Simulation summary

tetragonal Zn₂InPN₄ [No. 82] | v2-sregTM | calculated band gap Eg 1.51 eV
P2-NaCoO2 [P63/mmc], +3% shear strain between [1-100] and [0001] | MS2 | calculated band gap Eg 2.25 eV
rhombohedral Ag₃CuBr₈ [No. 166], at 4 GPa | AM05 | calculated band gap Eg 0.00 eV
Mn6Fe3Co2Ni [Cm], +1.5% biaxial strain in the (001) plane | HSEsol | calculated band gap Eg 0.00 eV
monoclinic Ge₃Si [No. 12], +1.5% strain along the [100] axis, no transverse cell relaxation | HSE06@PBE | calculated band gap Eg 0.85 eV
tetragonal UNi₂P₂ [No. 139], under uniaxial strain of +2.25% in the [110] direction | HISS | calculated band gap Eg 0.00 eV
monoclinic Sc₂ZrTaN₄ [No. 10], under uniaxial strain of +0.75% in the [001] direction | r2SCAN | calculated band gap Eg 0.00 eV
orthorhombic MgLa₃N [No. 47], biaxial ε∥ = -2%, (010) plane | HSE06 | calculated band gap Eg 0.00 eV
chalcopyrite zinc germanium diarsenide [No. 122] | HSE06 | calculated band gap Eg 1.05 eV [expt.: band gap 1.15 eV]
monoclinic C₂H₆Br₂SSe [No. 14], at 1 GPa | GW (G0W0 from r2SCAN) | calculated band gap Eg 4.12 eV
monoclinic GaB₃NPAs₂ [No. 8] | LAK | calculated band gap Eg 0.96 eV
orthorhombic CaSn₂Se₃ [No. 71] | M06-HF | calculated band gap Eg 4.58 eV